Calculated properties

[DFT (LDA)] monoclinic NiSnV₂O₈ (#12): largest spin moment on one atom = 1.511 μB
[PBE+U] Sr2CaCr2O7 (Cmcm): largest spin moment on one atom = 2.020 μB
[DFT-PBEsol] ScFeCl₆, free-standing 2D crystal, biaxial in-plane strain ε = -1%: largest spin moment on one atom = 3.839 μB, energy relative to the unstrained cell = 1.265 meV/atom, mean in-plane stress, positive in tension = -0.349 N/m
[DFT-HSE06] cubic La₂FeAlO₆ (#225), at a pressure of 7.5 GPa: largest spin moment on one atom = 0.944 μB
[DFT-r2SCAN] orthorhombic LiLu₄FeO₈ (#65): largest spin moment on one atom = 4.040 μB
[DFT-PBE] cubic Pd₅Ni₃Cu₂C₂ (#216): largest spin moment on one atom = 0.600 μB
[DFT-r2SCAN] tetragonal MgV₂O₄ (#141) (remark: doubtful: differences from other cells or methods may come from unequal k-meshes, smearings or other settings): largest spin moment on one atom = 1.433 μB [measured: ordered moment = 0.7 μB (for V, neutron diffraction)]
[DFT-r2SCAN] NiIBr, free-standing 2D crystal: largest spin moment on one atom = 1.461 μB
[DFT-PBE] tetragonal La₂RuNi₃Si₄ (#99): largest spin moment on one atom = 0.000 μB
[DFT-r2SCAN] double perovskite Sr₂NiTeO₆ (#12): largest spin moment on one atom = 1.684 μB
[DFT-PBE] MnCl₃, free-standing 2D crystal: largest spin moment on one atom = 3.716 μB
[PBE+U] rhombohedral ordered GdPd₃Ga₁.₅Al₇.₅ (#155): largest spin moment on one atom = 6.940 μB
[PBE+U] monoclinic Ag₃MnAs₂O₈ (#15): largest spin moment on one atom = 3.920 μB
[DFT (LDA)] rhombohedral MnFeBr₆ (#146), +2.4% (0001) biaxial strain: largest spin moment on one atom = 3.788 μB
[DFT-r2SCAN] monoclinic Mn₂PbSn₂O₈ (#5): largest spin moment on one atom = 1.810 μB
[DFT-PBE] cubic La₃GdPt₄Bi₄ (#215), -0.75% strain applied along the [001] axis: largest spin moment on one atom = 6.957 μB, energy relative to the unstrained cell = 0.515 meV/atom, uniaxial stress, positive in tension = -0.803 GPa
[RPBE] cubic CoCuAl₄O₈ (#216): largest spin moment on one atom = 2.683 μB
[DFT-PBE] cubic Mg₆Mn₁₆Ge₆Si (#225): largest spin moment on one atom = 2.550 μB
[PBE+U] trigonal LaCuCr₃O₈ (#156): largest spin moment on one atom = 2.630 μB
[DFT-PBEsol] orthorhombic MnNiF₄ (#65), +2.25% (100) biaxial strain: largest spin moment on one atom = 4.427 μB, energy relative to the unstrained cell = 8.186 meV/atom, mean in-plane stress, positive in tension = 5.313 GPa
[DFT-PBE] orthorhombic LuMn₆Al₆ (#71): largest spin moment on one atom = 1.780 μB
[LDA (VWN)] tetragonal CeCo₂Ge₂ (#139): largest spin moment on one atom = 0.000 μB
[DFT-PBE] orthorhombic Cr₄Nb₂Ge₅ (#72): largest spin moment on one atom = 1.910 μB
[DFT-r2SCAN] orthorhombic Cs₂Co₂O₃ (#62): largest spin moment on one atom = 2.410 μB
[DFT-r2SCAN] hexagonal Rb₂VGe₃O₉ (#176): largest spin moment on one atom = 0.980 μB
[PBE+U] monoclinic KGdPdO₃ (#12): largest spin moment on one atom = 6.840 μB
[DFT-HSE06] monoclinic Li₂FeS₃ (#12): largest spin moment on one atom = 2.327 μB
[DFT-HSE06] monoclinic NaFeO₂ (#12), +2.4% (100) biaxial strain: largest spin moment on one atom = 4.210 μB [measured: unstrained NaFeO2 (β, Pna21): ordered moment = 4.2 μB (for Fe, 290 K)]
[PBE+U] monoclinic AgVO₂F₂ (#11): largest spin moment on one atom = 0.000 μB
[DFT-PBE] TiVS4 (P-3m1), on the lattice of TiSnS4: largest spin moment on one atom = 1.148 μB
[DFT-HSE06] EuSrO2 (P2/m): largest spin moment on one atom = 6.761 μB
[DFT-HSE06] FeSb3 (Im-3): largest spin moment on one atom = 1.495 μB